DFT-HSE06 gives BaMoF$_{6}$ [R$\bar{3}$, #148] a largest local magnetic moment (spin contribution) of 1.729 μB. DFT-PBEsol gives Cr$_{4}$AgZnO$_{8}$ [F$\bar{4}$3m, #216] (remark: doubtful: two programs disagree under PBEsol) a largest local magnetic moment (spin contribution) of 2.376 μB. r2SCAN+rVV10 predicts that MnPdPtO$_{6}$ [P$\bar{3}$1c, #163] (antiferromagnetic order between adjacent (0001) planes) has a largest local magnetic moment (spin contribution) of 2.912 μB and an energy relative to the FM-initialized state of 0.94 meV per Mn atom. DFT (LDA) gives CrSnO2 [P63/mmc] (spins parallel) a largest local magnetic moment (spin contribution) of 2.787 μB. sX-LDA gives Ba2PtNiO6 [Fm-3m] a largest local magnetic moment (spin contribution) of 1.781 μB. WC predicts that VO2 [Pnma] has a largest local magnetic moment (spin contribution) of 1.005 μB. HSE12 predicts that BaFe$_{4}$O$_{7}$ [P6$_{3}$/m, #176] (remark: not the ground state) has a largest local magnetic moment (spin contribution) of 4.256 μB. DFT-PBEsol predicts that manganese fluorotitanate [P$\bar{1}$, #2] (-3% (010) biaxial strain) has a largest local magnetic moment (spin contribution) of 4.247 μB. r2SCAN-L predicts that Na3Mn2BiO6 [C2/m] has a largest local magnetic moment (spin contribution) of 3.550 μB. v2-sregTM predicts that RbCrVCl$_{6}$ [P$\bar{3}$1c, #163] has a largest local magnetic moment (spin contribution) of 3.040 μB. rev-vdW-DF2 predicts that RhSeSO$_{8}$ [Cm, #8] has a largest local magnetic moment (spin contribution) of 0.523 μB. r2SCAN-L predicts that HfCrRuAl [F$\bar{4}$3m, #216] has a largest local magnetic moment (spin contribution) of 3.008 μB. rev-vdW-DF2+U predicts that Mn3FeGe2F12 [C2] (on the lattice of Mn3FeSn2F12) has a largest local magnetic moment (spin contribution) of 4.676 μB. rMS-RPBEl gives Re$_{2}$Pt$_{2}$Se$_{5}$Te$_{3}$ [P3m1, #156] (remark: doubtful) a largest local magnetic moment (spin contribution) of 1.775 μB. DFT-r2SCAN gives CrOF$_{2}$ [C2/c, #15] a largest local magnetic moment (spin contribution) of 2.221 μB. HSEsol predicts that RbMoBr$_{6}$ [R$\bar{3}$m, #166] has a largest local magnetic moment (spin contribution) of 0.923 μB. DFT-PBEsol predicts that Co3Zn2B2 [Cmmm] (spins alternating (001) planes) has a largest local magnetic moment (spin contribution) of 0.783 μB and an energy relative to the ferromagnetically initialized state of -3.42 meV per Co atom. PBEsol+SOC predicts that Li$_{2}$MnCl$_{4}$ [I$\bar{4}$2m, #121] (+2.4% (001) biaxial strain) has a largest local magnetic moment (spin contribution) of 4.329 μB and a magnitude of the largest atomic orbital magnetic moment of 0.003 μB. HSE06+D3(BJ) predicts that CuCoCl$_{3}$ [Cmc2$_{1}$, #36] has a largest local magnetic moment (spin contribution) of 2.632 μB. rSCAN predicts that Tl$_{2}$MnGeTe$_{4}$ [I$\bar{4}$2m, #121] has a largest local magnetic moment (spin contribution) of 4.269 μB. DFT-PBEsol gives RbFeF$_{6}$ [R$\bar{3}$m, #166] (magnetic configuration: parallel) a largest local magnetic moment (spin contribution) of 2.300 μB. WC gives MgFeSn [P4/nmm, #129] (magnetic configuration: parallel) a largest local magnetic moment (spin contribution) of 2.355 μB. DFT (LDA) predicts that CuS$_{2}$C$_{2}$O$_{6}$F$_{6}$ [P$\bar{1}$, #2] has a largest local magnetic moment (spin contribution) of 0.000 μB. DFT-r2SCAN gives Co$_{2}$Pt$_{2}$NiAl$_{5}$ [Amm2, #38] (uniaxially strained by +1.2% along [010]) (remark: doubtful) a largest local magnetic moment (spin contribution) of 1.000 μB. HLE17 predicts that wolframite-type nickel(II) molybdate has a largest local magnetic moment (spin contribution) of 1.605 μB. When NiMoO4 (C2/m) is measured, the ordered moment is 1.45 μB (for Ni, 1.5 K, neutron powder diffraction). HSEsol gives Fe5Ir [Amm2] (remark: doubtful) a largest local magnetic moment (spin contribution) of 3.031 μB. HLE16 gives In$_{2}$MnZr$_{2}$S$_{6}$ [C2/m, #12] a largest local magnetic moment (spin contribution) of 4.517 μB. AM05+U predicts that ferric antimonate [I4$_{1}$md, #109] has a largest local magnetic moment (spin contribution) of 4.249 μB. DFT (LDA) gives KFeO$_{6}$I [P312, #149] (under 5 GPa pressure) a largest local magnetic moment (spin contribution) of 1.638 μB. DFT-HSE06 gives lanthanum cobaltate [Imma, #74] (under 3 GPa pressure) a largest local magnetic moment (spin contribution) of 0.023 μB. DFT-PBEsol predicts that Fe$_{3}$In [Fm$\bar{3}$m, #225] has a largest local magnetic moment (spin contribution) of 2.454 μB. vdW-DF-C09 gives FeGe2F6 [P-1] (-3% biaxial strain in the (001) plane) a largest local magnetic moment (spin contribution) of 3.646 μB.